Simulation summary

B1 NaH ((001) biaxial strain, ε = -2.25%) was studied in HSE06@PBE, where its calculated lowest direct band-gap energy E_dir equals 5.841 eV.
Within HSE06@PBE, W2Mo2S3Se5 (P3m1) is found to have a calculated lowest direct band-gap energy E_dir of 1.864 eV.
Within MACE-MPA-0 (machine-learned potential), BiRuO3 (R3c) (uniaxially strained by +2.4% along [0001]) is found to have an E(ε) − E(0) of 1.553 meV/atom and a uniaxial tensile stress (negative in compression) of 1.608 GPa.
Mg3ZnO4 (R-3m) (-1% uniaxial strain along [11-20]) was studied in PBE, where its lowest Γ-point phonon frequency excluding acoustic modes (imaginary reported as negative) equals 110.4 cm⁻¹.
Within PET-MAD-S 1.6+D3(BJ) (machine-learned potential), cubic perovskite BaZrO3 ((001) biaxial strain, ε = +3%) is found to have a volume per atom of 15.4 Å3/atom. In the lab, unstrained BaZrO3 (Pm-3m) shows a volume of 14.73 Å³/atom (diffraction).
CsCl-type YRh was studied in PET-OMat-S (machine-learned potential), where its polycrystalline longitudinal sound velocity equals 4.571 km s⁻¹, its S-wave velocity of the polycrystalline material equals 2.352 km s⁻¹ and its θD from the mean sound velocity equals 287.9 K.
Within PBE+U, Cs3TmFe2O6 (Pnnm) is found to have a volume per atom of 21.3 Å3/atom.
Within rSCAN, AuIn (P4/mmm) is found to have a near-Fermi-level density of states (DOS, window half-width ≈ 0.2 eV) of 0.262 states/eV per atom and a mean carrier speed at the Fermi energy of 13.61 10⁵ m/s.
Within PBE, Ge2ZrNbO6 (Amm2) is found to have a volume per atom of 14.1 Å3/atom.
Within PET-OMAD-S (machine-learned potential), Sn3PtS8 (R-3m) ((0001) biaxial strain, ε∥ = +1.6%, ε⊥ = 0) (remark: without LO-TO splitting) is found to have a highest phonon wavenumber at q = 0 (without LO–TO splitting) of 327 cm⁻¹.
NaEuGa6 (P4/mmm) was studied in MACE-MPA-0 (machine-learned potential), where its formation energy from the elements equals -0.20 eV/atom.
Within GFN1-xTB (tight binding), InGaPAs (R3m) ((0001) biaxial strain, ε = +1%) is found to have an E(ε) − E(0) of 1.709 meV/atom and an average of the two in-plane principal stresses (tension taken as positive) of 1.105 GPa.
InAl3SbAs3 (Cm) was studied in MACE-MPA-0 (machine-learned potential), where its θD from the mean sound velocity equals 285.5 K.
Within PET-OMat-S (machine-learned potential), perovskite-type RbNbO3 (Amm2) is found to have a volume per atom of 14.7 Å3/atom. In experiments on RbNbO3 (Amm2), the volume is 13.63 Å³/atom (300 K, diffraction).
InBAlAs3 (Imm2) was studied in PBEsol, where its calculated band gap equals 0.17 eV.
SrAl2ZrO6 (I-42m) was studied in HSE06@PBE, where its calculated lowest direct band-gap energy E_dir equals 4.682 eV.
Within PBE, CaF2-type NiSi2 is found to have a volume per atom of 13.5 Å3/atom. As measured, it has a volume of 13.17 Å³/atom (diffraction).
TiVO4 (I-4m2) (external pressure of 16 GPa) was studied in PBE, where its near-Fermi-level density of states (DOS, window half-width ≈ 0.2 eV) equals 0.427 states/eV per atom, its spin polarization near EF equals 87.28 % and its largest single-site spin moment (m_max) equals 0.964 μB.
PtPd3Si4 (P4mm) was studied in PET-OMat-S (machine-learned potential), where its VRH shear modulus G equals 47.78 GPa, its E_Hill equals 129.7 GPa, its c11 equals 164.1 GPa, its c12 equals 141.8 GPa, its c13 equals 118.0 GPa and its c33 equals 307.6 GPa.
AuCuPb4Sn4 (C2) ((001) biaxial strain, ε = +2%) was studied in PET-OMat-S (machine-learned potential), where its volume per atom equals 28.1 Å3/atom.
Si2GeSn (P3m1) (uniaxially strained by -1.6% along [11-20]) was studied in LDA, where its near-Fermi-level density of states (DOS, window half-width ≈ 0.2 eV) equals 0.079 states/eV per atom.
Within r2SCAN, B2 ScAg is found to have a volume per atom of 20.0 Å3/atom. Experiment gives it a volume of 19.86 Å³/atom (diffraction).
Within B3LYP, CdMg4O5 (I-4m2) (-0.8% biaxial strain in the (001) plane) is found to have a calculated lowest direct band-gap energy E_dir of 3.744 eV.
Al4SbAs3 (P-43m) was studied in PBE, where its formation energy from the elements equals -0.38 eV/atom.